- TiSi2C3 (Pmm2, orthorhombic): PBEsol calculated band gap 1.12 eV
- AcGaF6 (R-3m, rhombohedral), at 16 GPa: r²SCAN+SOC V/N 11.5 Å3/atom
- nickel monoaluminide (NiAl) (Pmmn, orthorhombic): LDA V/N 11.7 Å3/atom; vs measured: NiAl (Pm-3m): volume 11.96 Å³/atom (diffraction)
- Ti5Cu (P4/mmm, tetragonal): r²SCAN formation enthalpy -0.02 eV atom⁻¹
- CaCu2Ga3 (P6/mmm, hexagonal): PBEsol single-crystal elastic constant C33 200.7 GPa, single-crystal elastic constant C44 58.68 GPa, direction-averaged Drude plasma frequency 6.170 eV, intraband plasma frequency ωp (E ∥ ab) 6.213 eV, bare c-axis plasma frequency ωp,c 6.081 eV, direction-averaged ρλ 12.83 10⁻¹⁶ Ω m²
- Rh4CuAl5 (P4/mmm, tetragonal): PET-OMat-S (machine-learned potential) G_Hill 82.24 GPa, Hill Young's modulus EH 212.4 GPa, single-crystal elastic constant C11 266.1 GPa, single-crystal elastic constant C12 115.5 GPa, single-crystal elastic constant C13 135.3 GPa, single-crystal elastic constant C33 222.9 GPa
- Cd2MnCl6 (P-31m, trigonal): rVV10 electron band mass 0.49 m_0
- NaKSe (R-3m, rhombohedral): PBEsol (remark: doubtful: two programs disagree under PBEsol) min. optical phonon freq. at Γ (imag. as negative) -80.17 cm^-1